First-principles data

With PBEsol, we obtain for MgHg2Te3 [P3m1] a bulk modulus K of 40 GPa.
Calculations on TlMgBi [P4/nmm] with WC yield a calculated bandgap energy of 0.00 eV.
Calculations on HfTaC [P3m1] with PBEsol (remark: without LO-TO splitting) yield a highest optical phonon frequency at Γ of 615 1/cm.
Calculations on wurtzite SiGe [P63mc] (+3.6% biaxial strain in the (0001) plane, other dimensions held) with PBEsol yield an elastic strain energy of 32.49 meV atom⁻¹ and an avg. in-plane stress (+ = tension) of 6.401 GPa.
Calculations on 2H-copper gallium oxide with PBEsol yield a single-crystal elastic constant C33 of 497.7 GPa, a single-crystal elastic constant C44 of 30.21 GPa, a VRH Poisson's ratio of 0.336, a polycrystalline longitudinal sound velocity of 6.320 km s⁻¹, a polycrystalline transverse sound velocity of 3.145 km s⁻¹ and an elastic-constant Debye temperature TD of 473.3 K.
With PBEsol, we obtain for gallium arsenide (uniaxial [110] strain of -2.4%) an elastic strain energy of 4.763 meV atom⁻¹ and a σ_uniaxial (tensile > 0) of -2.794 GPa.
With HSE06@PBE, we obtain for aluminum nitride a calculated bandgap energy of 5.54 eV. Experimentally, it has a band gap of 6.2 eV (2H, 300 K).
With PBEsol, we obtain for W2Mo [P-3m1] a resistivity ρ at 300 K of 5.3 μΩ·cm.
Calculations on hcp silver (under an applied pressure of 3 GPa) with r2SCAN yield a calculated bandgap energy of 0.00 eV. Experiment gives Ag (Fm-3m) at ambient pressure a band gap of 0 eV (a metal, no gap).
Calculations on YHg [Pm-3m] with LAK yield a density of states within about 0.2 eV of the Fermi energy of 0.715 states/eV per atom and an average Fermi velocity of 5.358 10⁵ m/s.
With HSE06@PBE, we obtain for KO3Br [R3m] a calculated direct gap Eg,dir of 5.027 eV.
With PBEsol, we obtain for LiIrGa2 [Fm-3m] (under an applied pressure of 12 GPa) a calculated bandgap energy of 0.00 eV. Experiment gives LiIrGa2 (Fm-3m) at ambient pressure a band gap of 0 eV (a metal, no gap).
With PBEsol, we obtain for BaGaGeH [P3m1] (lattice fixed to that of SrGaGeH) a calculated bandgap energy of 0.41 eV.
With PBE, we obtain for Ta2VB6 [R-3m] a ΔHf of -0.67 eV per atom.
Calculations on CsBrF6 [R-3] with PBEsol yield a bulk modulus K of 11 GPa.
Calculations on zinc-blende GaP [F-43m] with PBEsol yield a mass density of 4.165 g/cc, an average nearest-neighbor distance of 2.354 Å, a lattice constant a of 5.435 Å and an average distance from the P site to its 4 nearest neighbors of 2.354 Å. Experiment gives it a density of 4.1297 g/cm³ (single crystal, 300 K) and a = 5.45 Å (300 K).